According to r2SCAN, a (0001) slab of Ca3N2 (calcium nitride) (R-3c, No. 167) has a surface energy of 0.86 J m-2.
At the r²SCAN+rVV10 level, a KGaAl2SnP4(0001) slab (R3m, No. 160) (remark: may be polar) shows a surface energy of 0.70 J m-2.
At the PBE0 level, CaTa2O6 (P-3) shows a theoretical smallest direct band-gap energy Eg,dir of 6.71 eV, a theoretical energy gap including spin-orbit interaction of 6.68 eV, a crystal density of 6.86 g/cm3 and an energy relative to competing phases of 31 meV/atom. As measured, CaTa2O6 (phase not stated) has a band gap of 4.0 eV.
According to r²SCAN, with independent particles, Ti4Ru7As6 (Im-3m, No. 229) has an imaginary part of the film's refractive index at 365 nm of 3.24 and an index of refraction of the film at 365 nm of 3.00.
According to r²SCAN+rVV10, Ca2LaY5Te8 (P4/mmm, No. 123) has a bandwidth of hyperbolic dispersion of 0.00 eV, a CIELAB chroma of 31, a lightness index L* of 38, an a* (+ red, − green) of 26, a b* of -16 and a minimum plasma energy over polarizations of 4.52 eV.
According to PBEsol, with HSE06's band energies, Cd2AsI (I-42d) (carriers: holes) has a full-matrix-element hole mobility along the axis where it is largest of 45 cm²/Vs, a μh ⊥ c (tetragonal, trigonal or hexagonal) of 45 cm²/Vs, a hole mobility weighted by the density-of-states effective mass to the power 3/2 of 16 cm²/Vs, a τm (holes) of 15 fs, a p-type Seebeck coefficient magnitude predicted by that model for 10¹⁸ carriers/cm³ of 410 uV/K and a HSE06 valence-band density-of-states mass of 0.55 mₑ.
At the r2SCAN level, Cs2SmReN4 (Pc) shows an atomic volume of 23.0 Å3/atom.
According to r2SCAN, BiCuO2 (P21/m, No. 11) has an atomic volume of 16.1 Å3/atom.
According to r²SCAN+rVV10, Ru3In2Sb5 (I-43m, No. 217) has a bulk modulus K of 130 GPa.
At the PBEsol level, Ta3Mo3N4 (Amm2, No. 38) shows an atomic volume of 11.4 Å3/atom.
At the HSE06 level, AgCu3Pd2O6 (Pmna, No. 53) shows a theoretical band-gap energy of 1.33 eV.
At the r2SCAN level, NaCa3B8C12 (Pmm2, No. 25) shows an atomic volume of 11.4 Å3/atom.
At the r2SCAN level, Cu2O3 (copper(III) oxide) (Fdd2, No. 43) shows a net magnetization of 0.00 Bohr magnetons per atom.
At the DD-r²SCANH with spin-orbit coupling level, LiCuO (I41/acd, No. 142) shows a theoretical band-gap energy of 3.26 eV.
At the strained cells' stresses (r²SCAN+rVV10) level, CdAs2 (cadmium diarsenide) (I4122, No. 98) (temperature: 300, bands: hse06, carriers: holes, doping: 19) shows a P-wave modulus M as provided to AMSET of 77 GPa.
At the GW (G0W0@r²SCAN) level, γ-gallium selenide (start: r²SCAN) shows a theoretical band-gap energy of 2.10 eV. When it is measured, the band gap is 2.0 eV.
At the r²SCAN+U level, Ni2Cr2Ge2O9 (P-3c1, No. 165) shows a G of 117 GPa and a Young modulus of 300 GPa.
According to r2SCAN, ZrNb3N3 (Pm-3m, No. 221) (spin-orbit: if heavy) has an ω_log (r2SCAN, with any SOC correction) of 23.0 meV, a r2SCAN London penetration depth λL in the clean limit, including any SOC correction of 44 nm, an intrinsic coherence length ξ0 (r²SCAN, SOC-corrected where applicable) of 48 nm, a superconducting gap variation across the Fermi surface (r2SCAN, SOC-corrected where applicable) of 44 % and a product λ⟨ω²⟩ of EPC constant and mean square phonon frequency in r2SCAN, with any SOC correction of 855 meV².
According to r2SCAN, AgMg2GaSe4 (I-42m, No. 121) has a high-frequency dielectric constant ε∞ (r2SCAN) of 5.54.
At the r2SCAN level, Mg2TiTaWN5 (P63mc, No. 186) shows a formation energy of -1.29 eV atom⁻¹.
According to r2SCAN, a h-magnesium oxide(0001) slab has a surface energy of 0.96 J m-2. When MgO (Fm-3m) is measured, the mean surface energy is 1 J/m² (298 K, in vacuum or inert gas).
At the r²SCAN+rVV10 level, Hg2SnSe4 (P212121, No. 19) shows a theoretical Kane energy at the minimum direct band gap of 2.09 eV and a theoretical absorption onset offset E_onset − Eg of 0.24 eV.
According to anisotropic Eliashberg theory in r²SCAN, MgW2C3 (P63/mmc, No. 194) has an anisotropic Eliashberg Tc (r2SCAN) of 15.8 K.
At the r2SCAN level, CaTiWFeCoAs3 (P3m1, No. 156) shows an atomic volume of 17.2 Å3/atom.
According to r2SCAN, AlTaO4 (aluminum tantalate) (P2/c, No. 13) has a theoretical band-gap energy of 4.23 eV.
At the r2SCAN level, a Co5Ir(11-20) slab (P-62m, No. 189) shows a surface energy of 2.32 J m-2.
According to Boltzmann equation in r²SCAN, spinel magnesium indium oxide (Fd-3m, No. 227) (temperature: 300) has an orientation-averaged phonon thermal conductivity at 300 K from r²SCAN Boltzmann transport calculations of 24.69 W/m-K, a minimum over directions of the r2SCAN lattice thermal conductivity (LTC) at 300 K of 24.7 W/m-K, a lattice thermal conductivity anisotropy ratio κ_max/κ_min at 300 K (BTE, r2SCAN) of 1.00, a mean phonon Γ/ω at 300 K (r2SCAN BTE) of 1.24 % and a wave-like tunneling fraction of the lattice thermal conductivity at 300 K from the Boltzmann transport equation with r2SCAN of 2.17 %.
At the r2SCAN level, ScAl2N3 (Pmn21, No. 31) shows an atomic volume of 11.0 Å3/atom.
At the r²SCAN+rVV10 level, SnBi3As6 (R3m) shows a plasma frequency ωp along a of 2.85 eV, a plasma energy along the b direction of 2.85 eV, a Drude plasma frequency for E ∥ c of 2.55 eV and a maximum directional plasma frequency ωp,max of 2.85 eV.
According to r2SCAN, ScMgSb (P4/nmm) has a crystal density of 4.57 g/cm3, an energy relative to competing phases of 104 meV/atom, an atomization energy per atom of 3.40 eV atom⁻¹ and an electronic DOS g(EF) of 0.37 per eV per atom.
According to r²SCAN+rVV10, a CsMo3S3(10-10) slab (P63/m, No. 176) has a WF of 2.80 eV.
According to r²SCAN+rVV10, a MgCd4S5(121) slab (I-4, No. 82) (remark: may be polar) has a surface energy of 0.82 J m-2.